## SrTiO3 (Amm2), +1.6% uniaxial strain along [100], other dimensions held
DFT (LDA) results
mean high-frequency relative permittivity: 6.250
static refractive index n(0) averaged over directions: 2.500
experimental value: unstrained SrTiO3 (Pm-3m): refractive index = 2.49 (average index); unstrained SrTiO3 (cubic perovskite, Pm-3m): electronic permittivity = 5.1 (single crystal, ellipsometry)

## SnSi₅ (P-3m1)
DFT-PBEsol results
density of states N(E) averaged over approximately EF ± 0.4 eV: 0.101 states/eV per atom

## wurtzite silicon carbide, +3.38% shear, axes [0001] and [1-100]
revPBE results
remark: without LO-TO splitting
top zone-centre optical mode: 809 cm-1
experimental value: unstrained SiC (3-layer polytype, F-43m): highest zone-centre phonon = 795 cm⁻¹ (Raman)

## TiNbO₄ (I-4m2)
DFT-HSE06 results
magnetic moment: 0.15 μB/atom

## WMo₂Re₂S₁₀, two-dimensional structure, isotropic in-plane strain of +2.4%
AM05 results
computed Eg (direct): 0.508 eV

## LiRhO₂ (R-3m), lattice fixed to that of LiCoO₂
DFT-PBEsol results
avg. NN distance rNN: 1.987 Å
⟨d⟩ from the Rh site to its 6 NNs: 2.001 Å

## ordered Mg₀.₃₇₅Zn₀.₆₂₅S (Pm)
DFT-PBEsol results
me*: 0.20 m0

## PtPd₃SiGe₃ (Pm)
DFT-PBE results
a: 5.790 Å
unit-cell parameter b: 3.603 Å
cell parameter along the c axis: 6.247 Å
crystal density: 9.687 g/cm^3
avg. NN distance rNN: 2.499 Å
angle between the a and c axes of the conventional cell: 90.03 degrees

## Ag₃Cu₂NiSn₂ (R3m), 8 GPa
DFT-PBEsol results
a: 4.389 Å
cell parameter along the c axis: 21.61 Å
crystal density: 10.32 g/cm^3
avg. NN distance rNN: 2.627 Å
shortest center-to-vertex distance in the Ag coordination polyhedron: 2.617 Å
d_max from Ag to its first coordination shell: 3.203 Å

## ordered Sn₀.₈Ge₀.₂S₀.₆Te₀.₄ (R3m), +1% (0001) biaxial strain
DFT-PBE results
elastic strain energy: 1.216 meV/atom
average in-plane stress (tensile positive): 0.715 GPa

## ordered PbZr₀.₅Ti₀.₅O₃ (P4mm)
BLYP results
remark: doubtful: it relaxed to a cell whose proportions differ from the given one's by over 8%
volume per atom: 15.6 Å³ per atom

## ordered Sn₀.₂Si₀.₃Ge₀.₅ (R3m)
SevenNet-l3i5 (machine-learned potential) results
minimum optical phonon frequency ω_min at the Γ point (imaginary modes negative): 36.83 cm-1

## BaSrTiSnO6 (F-43m)
MACE-MPA-0 (machine-learned potential) results
volume per atom: 13.4 Å³ per atom

## CuO (cupric oxide) (P4₂/mmc)
RPBE results
incompressibility: 131 GPa

## SnPbGe₂ (Pmn2₁), -2% (001) biaxial strain
DFT-PBE results
volume per atom: 31.2 Å³ per atom

## LaFeSi (P4/nmm)
MACE-MPA-0 (machine-learned potential) results
remark: without LO-TO splitting
top zone-centre optical mode: 342 cm-1

## K₃PS₄ (potassium tetrathiophosphate) (I-42m)
DFT-PBE results
remark: doubtful
directional harmonic mean hole mass ⟨1/mh*⟩⁻¹: 5.812 m0

## HgZn3S4 (Pm), at 1.5 GPa
DFT-PBEsol results
volume per atom: 20.3 Å³ per atom

## ordered Mg₂Sn₀.₅Si₀.₅O₄ (F-43m), -1.5% (001) biaxial strain
PBE+D3(BJ) results
remark: doubtful
directional harmonic mean hole mass ⟨1/mh*⟩⁻¹: 2.794 m0

## C (carbon), two-dimensional structure, uniaxial ΔL/L0 = +1.5% along the in-plane direction orthogonal to a shortest lattice vector
SCC-DFTB+LJ (tight binding) results
elastic strain energy: 7.144 meV/atom
uniaxial stress as force per unit width (positive for tension): 5.716 N/m

## Ge2Ga2Te5 (Cm)
optB88-vdW results
density of states N(E) averaged over approximately EF ± 0.2 eV: 0.364 states/eV per atom

## Ti3CN2 (P21/m)
PET-OMat-S (machine-learned potential) results
volume per atom: 9.8 Å³ per atom

## PbSi2N4 (I-42d)
DFT (LDA) results
me*: 0.32 m0

## 2H-lead iodide, -3.6% equibiaxial strain in (0001), other strain components zero
PBE+D3(BJ) results
εs: 15.4
experimental value: unstrained PbI2 (P-3m1): static permittivity = 20.8 (at 0.5 to 1 MHz)